compound & space group & functional & computed band gap [eV] & measured \\
\hline
lithium thallium protactinium selenide Li$_2$Tl$_2$PaSe$_4$ & No. 12 & r²SCAN+rVV10 & 0.80 & - \\
Ga2Te2Se & Cc & HSE & 1.94 & Ga2Te2Se (defect zincblende with ordered vacancy planes, F-43m): band gap = 1.22 eV (optical transmission and reflectance) \\